DFT results

Calculations on monoclinic Ru2Ni (C2/c) with PET-OMat-S (machine-learned potential) yield an average volume per atom of 12.8 Å³/atom.
Calculations on monoclinic Hf2TiS3Se2Te (Cm) with optB88-vdW yield an average volume per atom of 24.0 Å³/atom.
With HISS, we obtain for β-Co2As2O7 (C2/m) (at p = 15 GPa) a total magnetic moment per atom of 0.55 Bohr magnetons per atom.
Calculations on tetradymite-type Sb2SeTe2 (at p = 4 GPa) with rVV10 (remark: without LO-TO splitting) yield a highest optical phonon frequency at Γ of 178 cm^-1. Measurements on Sb2SeTe2 (rhombohedral tetradymite-type, R-3m) at ambient pressure find a highest zone-centre phonon of 168 cm⁻¹ (300 K, polarised micro-Raman).